hexagonal intermetallic CrSn2 in P6222, no. 180 by r2SCAN (remark: not the ground state) → volume 22.4 Å³ per atom; vs measured: CrSn2 (Fddd): volume = 19.60 Å³/atom (diffraction)
tetragonal manganese nickel phosphide (MnNi5P) in P4/mmm, no. 123 by HSE12 (remark: doubtful) → volume 11.7 Å³ per atom
tetragonal MnN, ε_[110] = +1.5%, uniaxial by PBEsol → volume 8.6 Å³ per atom
tetragonal vanadium ruthenium silicide (VRuSi) in I4mm, no. 107 by r2SCAN → volume 12.7 Å³ per atom
rhombohedral As2In5Sb3 in R3m, no. 160, +0.75% isotropic strain within the (11-20) plane by r2SCAN → volume 32.8 Å³ per atom
tetragonal molybdenum sulfide (MoS2) in P42/mnm, no. 136 by HSE06 → volume 17.9 Å³ per atom; vs measured: MoS2 (R3m): volume = 17.68 Å³/atom (diffraction)
rhombohedral magnesium cadmium mercury sulfide (MgCdHg3S5) in R3m, no. 160, -4.5% isotropic strain within the (10-10) plane by r2SCAN → volume 24.2 Å³ per atom
trigonal Ge2SSnTe2 in P3m1, no. 156, P = 1 GPa by r2SCAN-L → volume 26.9 Å³ per atom
monoclinic magnesium tantalum oxide (MgTa2O6) in C2/m, no. 12 by SevenNet-0 (machine-learned potential) → volume 12.8 Å³ per atom; vs measured: MgTa2O6 (P42/mnm): volume = 11.38 Å³/atom (diffraction)
Sn2TiTe6 in P-3m1 by r2SCAN+D3(BJ) → volume 30.8 Å³ per atom
trigonal Ge8PbSi3 in P3m1, no. 156, P = 1 GPa by GFN1-xTB (tight binding) → volume 24.7 Å³ per atom
tetragonal Bi2SiZn in I-42d, no. 122 by PET-OMat-S (machine-learned potential) → volume 32.0 Å³ per atom